Q: What does LDA give for rocksalt strontium selenide (remark: without LO-TO splitting)?
A: The highest-frequency Γ mode without LO–TO splitting is 144 cm^-1.
In the lab, it shows a zone-centre TO phonon of 141 cm⁻¹.

Q: What does GGA-PBE give for ordered Si0.5Sn0.5 (P3m1, No. 156) (remark: without LO-TO splitting)?
A: The highest-frequency Γ mode without LO–TO splitting is 435 cm^-1.

Task: estimate the SevenNet-0 (machine-learned potential) result for hcp Co (P63/mmc) (remark: without LO-TO splitting).
Answer: highest-frequency Γ mode without LO–TO splitting 265 cm^-1

Task: estimate the GFN1-xTB (tight binding) result for a 2D slab of niobium diselenide (NbSe2) (biaxial in-plane strain ε = +2%) (remark: without LO-TO splitting).
Answer: highest-frequency Γ mode without LO–TO splitting 247 cm^-1

Task: estimate the PBE+D3(BJ) result for zinc silicon nitride (ZnSiN2) (P-6m2, No. 187) (remark: without LO-TO splitting).
Answer: highest-frequency Γ mode without LO–TO splitting 722 cm^-1

Q: What does GFN1-xTB (tight binding) give for ordered AlP0.5As0.25Sb0.25 (R3m, No. 160) (remark: without LO-TO splitting)?
A: The highest-frequency Γ mode without LO–TO splitting is 455 cm^-1.

Q: What does GGA-PBEsol give for MoPt2-type VNi2 (under uniaxial strain of -1% in the [100] direction) (remark: without LO-TO splitting)?
A: The highest-frequency Γ mode without LO–TO splitting is 281 cm^-1.

Task: estimate the GGA-PBEsol result for a 2D slab of tin selenide (SnSe) (biaxial in-plane strain ε = -2%) (remark: without LO-TO splitting).
Answer: highest-frequency Γ mode without LO–TO splitting 190 cm^-1

Q: What does MACE-MPA-0+D3(BJ) (machine-learned potential) give for InGaS2 (P-6m2) (+4.5% biaxial strain in the (0001) plane) (remark: without LO-TO splitting)?
A: The highest-frequency Γ mode without LO–TO splitting is 294 cm^-1.

Q: What does GGA-PBE give for titanium nitride (TiN) (remark: without LO-TO splitting)?
A: The highest-frequency Γ mode without LO–TO splitting is 508 cm^-1.

Task: estimate the GGA-PBEsol result for ordered Mg0.5Cd0.5Te (R3m, No. 160) ((0001) in-plane biaxial strain of -0.75%) (remark: without LO-TO splitting).
Answer: highest-frequency Γ mode without LO–TO splitting 252 cm^-1

Task: estimate the GGA-PBEsol result for ordered In0.5Al0.5N (P3m1, No. 156) (under uniaxial strain of -1.5% in the [0001] direction) (remark: without LO-TO splitting).
Answer: highest-frequency Γ mode without LO–TO splitting 719 cm^-1

Q: What does MACE-MPA-0 (machine-learned potential) give for La2ScGaO6 (P4/mmm, No. 123) (remark: without LO-TO splitting)?
A: The highest-frequency Γ mode without LO–TO splitting is 736 cm^-1.

Q: What does PET-OMat-S+D3(BJ) (machine-learned potential) give for Ta2NbVO10 (Pmm2) (remark: without LO-TO splitting)?
A: The highest-frequency Γ mode without LO–TO splitting is 875 cm^-1.

Task: estimate the GGA-PBEsol result for Ag5NS4Cl2 (Amm2, No. 38) (remark: without LO-TO splitting).
Answer: highest-frequency Γ mode without LO–TO splitting 514 cm^-1

Task: estimate the PET-MAD-S 1.6 (machine-learned potential) result for ordered Sn2.5Ge0.5C2 (Imm2, No. 44) (remark: without LO-TO splitting).
Answer: highest-frequency Γ mode without LO–TO splitting 609 cm^-1

Q: What does GGA-PBE give for Al5InN6 (P31m, No. 157) (+3% (0001) biaxial strain, out-of-plane dimension fixed) (remark: without LO-TO splitting)?
A: The highest-frequency Γ mode without LO–TO splitting is 682 cm^-1.

Task: estimate the SevenNet-0+D3(BJ) (machine-learned potential) result for Pb2HfSnO6 (C2/m) (remark: without LO-TO splitting).
Answer: highest-frequency Γ mode without LO–TO splitting 753 cm^-1

Q: What does GGA-PBE give for rock-salt InN (Fm-3m) (at 12 GPa) (remark: without LO-TO splitting)?
A: The highest-frequency Γ mode without LO–TO splitting is 310 cm^-1.
Measurements on InN (F-43m) find a highest zone-centre phonon of 457 cm⁻¹ (film, Raman scattering).

Task: estimate the EAM (force field) result for tetrataenite (NiFe) (under uniaxial strain of +3% in the [001] direction, other dimensions fixed) (remark: without LO-TO splitting).
Answer: highest-frequency Γ mode without LO–TO splitting 270 cm^-1

Task: estimate the MACE-MPA-0+D3(BJ) (machine-learned potential) result for Cs2BaPbCl6 (P4/mmm, No. 123) (remark: without LO-TO splitting).
Answer: highest-frequency Γ mode without LO–TO splitting 259 cm^-1

Task: estimate the MACE-MPA-0+D3(BJ) (machine-learned potential) result for PtS2 (P-3m1) (+1% biaxial strain in the (0001) plane) (remark: without LO-TO splitting).
Answer: highest-frequency Γ mode without LO–TO splitting 320 cm^-1
Experimentally, PtS2 (P-3m1) has a highest zone-centre phonon of 343 cm⁻¹ (film, Raman).

Q: What does SevenNet-l3i5 (machine-learned potential) give for AgNbO2S (Ima2) (remark: without LO-TO splitting)?
A: The highest-frequency Γ mode without LO–TO splitting is 807 cm^-1.

Q: What does SevenNet-0 (machine-learned potential) give for Ti2Ta2Co5Ni (P4/mmm, No. 123) (remark: without LO-TO splitting)?
A: The highest-frequency Γ mode without LO–TO splitting is 218 cm^-1.